Crystal  Space group  System  Theory  Remark  Result  experimental value
monoclinic BaSrMgB₂S₆  Cm  -1% biaxial strain in the (100) plane  r2SCAN  -  cell parameter a 11.31 angstrom; b-axis lattice constant 6.340 angstrom; lattice constant c 7.502 angstrom; ρ 3.231 g/cm3; average nearest-neighbor distance 2.114 angstrom; shortest center-to-vertex distance in the B coordination polyhedron 1.799 angstrom  -
monoclinic Th₃Te₃H₃IBr₂  Cm  on the lattice of Th3Se3H3IBr2  HISS  -  computed Eg (direct) 3.045 eV  -
tetragonal silver aluminum diselenide  P4̄m2  -1.5% biaxial strain in the (001) plane  RS-DDH  -  computed Eg (direct) 1.845 eV  unstrained AgAlSe2 (I-42d): band gap 2.55 eV
monoclinic Se₂S  C2  -  MACE-MPA-0+D3(BJ) (machine-learned potential)  -  wavenumber of the lowest-lying optical phonon at the Brillouin zone centre (negative if imaginary) 86.18 cm^-1  -
rhombohedral VMo₄  R3̄m  -  HSE06  -  incompressibility 276 GPa  -
Li2CdSnTe3Se  Cm  -  PBEsol  doubtful  static dielectric constant κ 10.8  -
tetragonal Ti₂WNbC₄  P4mm  -  r2SCAN  -  ΔEf -0.69 eV per atom  -
RuO2  P42/mnm  -  optB86b-vdW  -  density of states N(E) averaged over approximately EF ± 0.2 eV 0.590 states/eV per atom  -
Rb2AgInBr4  P2/m  -  PBEsol  -  incompressibility 17 GPa  -
rhombohedral V₂GaC  R3m  -  LAK  -  ΔEf -0.56 eV per atom  -
rhombohedral Ga₃AlAs₃Sb  R3m  -  r2SCAN  -  cell parameter a 4.095 angstrom; lattice constant c 40.15 angstrom; ρ 4.979 g/cm3; average nearest-neighbor distance 2.475 angstrom; shortest center-to-vertex distance in the Sb coordination polyhedron 2.569 angstrom; longest Sb–neighbour distance in the first coordination sphere 2.665 angstrom  -
rhombohedral SrAu₂Ga  R3̄m  -  HSE06  -  wavenumber of the lowest-lying optical phonon at the Brillouin zone centre (negative if imaginary) 61.07 cm^-1  -
Ga3B4P7  I-4m2  at 3 GPa  MACE-MPA-0 (machine-learned potential)  -  volume 14.5 Å^3/atom  -
Cu2CdGeS4  I-42m  -  PET-OMAD-S (machine-learned potential)  -  volume 19.3 Å^3/atom  Cu2CdGeS4 (Pmn21): volume 19.85 Å³/atom (diffraction)
chalcostibite CuSbS2  Pnma  +3.6% uniaxial strain along [100], other dimensions held  TPSSh  -  computed Eg (direct) 1.444 eV  unstrained CuSbS2 (orthorhombic chalcostibite, Pnma): smallest direct gap 1.41 eV (powder, UV-VIS-NIR diffuse reflectance)
cubic KNa₂P  Fm3̄m  -  PET-OMat-S+D3(BJ) (machine-learned potential)  -  volume 22.1 Å^3/atom  -